First-principles data

Crystal & Space group & Case & expt. & Method & Remark & Result \\
\hline
orthorhombic Pt$_{2}$PdCs$_{2}$Se$_{4}$ & Fmmm, #69 & - & - & LDA & doubtful: it includes the strain energy of another functional's geometry & formation enthalpy -0.70 eV atom⁻¹ \\
tetragonal ordered Cd$_{0.25}$Zn$_{0.75}$S & P$\bar{4}$m2, #115 & on the lattice of CdZn3Se4 & Cd0.25Zn0.75S (alloy, P63mc): band gap = 3.2 eV (film, optical absorption) & HSE & - & calculated band gap E$_{g}$ 2.27 eV \\
orthorhombic AgPdSrBa & Amm2, #38 & -1% biaxial strain in the (001) plane & - & PET-OMat-S (machine-learned potential) & - & lowest zone-centre optic mode frequency (negative when imaginary) 61.60 cm^-1 \\
trigonal arsenic sulfoiodide (AsSI) & P3m1, #156 & - & - & PBEsol+D3(BJ) & - & volume per atom 24.4 Å³/atom \\
monoclinic In$_{3}$Sc$_{6}$Cd$_{2}$Mg & C2/m, #12 & - & - & r²SCAN & - & volume per atom 22.2 Å³/atom \\
orthorhombic Ir$_{2}$CaB$_{2}$ & Fddd, #70 & on the lattice of SrIr2B2 & - & GGA-PBEsol & - & electron-phonon coupling parameter 0.191; conduction-electron mean free path at room temperature 12.22 nm \\
Ta3Cu2 & I4/mmm & at 4 GPa & - & AM05 & - & N(E) within ~0.2 eV of E$_{F}$ 0.555 states/eV per atom \\
Cs2Ag2SiC3 & Pmm2 & - & - & r²SCAN & doubtful & hole conductivity effective mass (directional harmonic mean) 1.357 mₑ \\
monoclinic Mg$_{5}$CaSe$_{6}$ & C2/m, #12 & -1% biaxial strain in the (100) plane & - & HSE & - & calculated direct band gap 3.426 eV \\
tetragonal Mg$_{4}$Ag$_{3}$RbSb$_{4}$ & I4mm, #107 & - & - & GGA-PBEsol & - & N(E) within ~0.4 eV of E$_{F}$ 0.219 states/eV per atom; ω$_{max}$(Γ) of the simulation cell 316.3 cm^-1 \\
orthorhombic MgNbTi & Imm2, #44 & - & - & r2SCAN+SOC & - & N(E) within ~0.2 eV of E$_{F}$ 0.613 states/eV per atom; average Fermi velocity 3.735 10⁵ m/s \\
rhombohedral TiW$_{4}$Ta$_{2}$ & R$\bar{3}$m, #166 & - & - & optB86b-vdW & - & calculated band gap E$_{g}$ 0.00 eV \\